Calculated properties

When Ag1 Ba1 Ga1 Sn2 (I-4m2) is calculated with HSE06 hybrid DFT, the theoretical band gap is 0.00 eV.

When Ge2 S1 Sn1 Te3 (Cm) is calculated with PET-OMAD-S (machine-learned potential), the transverse speed of sound in a polycrystal is 1.560 km/s and the elastic Debye temperature is 172.0 K.

We ran r2SCAN meta-GGA on CaTiF6 (Fm-3m) and found that its static dielectric constant is 5.9.

When Al1 B3 N4 (P-4m2) (uniaxial strain ε = -1.5% along [110]) is calculated with G0W0+BSE, the refractive index at 589 nm with excitons is 2.151.

We ran PET-MAD-S 1.6 (machine-learned potential) on Ca1 Cl4 Fr2 (I4/mmm) and found that its elastic constant C11 is 43.21 GPa, its elastic constant C12 is 0.01 GPa, its elastic constant C13 is 4.16 GPa, its elastic constant C33 is 24.96 GPa and its elastic constant C44 is -1.61 GPa.

We ran HSE06+BSE on TeO2 (Fdd2) (+2% uniaxial strain along [010], other dimensions held) and found that its energy of the lowest bright exciton is 4.508 eV and its refractive index at 589 nm with excitons is 2.330. Experimentally, unstrained TeO2 (phase not stated) has a refractive index of 2.26 (at 633 nm, circularly polarised light).

When Ir3 Mg1 (Imm2) is calculated with HSEsol, the lowest optical phonon at the zone centre (negative if imaginary) is 127.2 cm⁻¹.

When Re2 S3 Te1 (Pm) is calculated with HSE06+D3(BJ) (remark: without LO-TO splitting), the highest zone-center phonon is 431 cm⁻¹.

We ran DFT (PBEsol) on lead indium tantalate (P4/mmm) (remark: doubtful) and found that its electron effective mass is 0.45 electron masses.

We ran HSE06+D3 on γ′-gallium selenide and found that its volume is 25.2 Å³ per atom. Experiment gives GaSe (P63/mmc) a volume of 24.13 Å³/atom (diffraction).

When ZrHf2TaN4 (P2/m) (on the lattice of ZrTi2TaN4) is calculated with r2SCAN+rVV10, the theoretical band gap is 0.00 eV.

When Al3 As1 Ga1 N3 (P3m1) (at the lattice parameters of GaAl₃N₃Sb) is calculated with r2SCAN+rVV10 (remark: without LO-TO splitting), the highest zone-center phonon is 797 cm⁻¹.

When Nb1 Ru2 Ta2 W1 (Cmmm) is calculated with PET-OMAD-S (machine-learned potential), the bulk modulus is 244 GPa.

We ran r2SCAN meta-GGA on FePd (I41/amd) (+1% biaxial strain in the (001) plane, other dimensions held) and found that its lowest optical phonon at the zone centre (negative if imaginary) is -273.5 cm⁻¹.

We ran SevenNet-0 (machine-learned potential) on Al1 O6 Sc1 Y2 (C2/m) and found that its elastic Debye temperature is 538.5 K.

We ran DFT (PBEsol) on As5 Ga1 In6 Sb2 (R3m) and found that its bulk modulus is 53 GPa.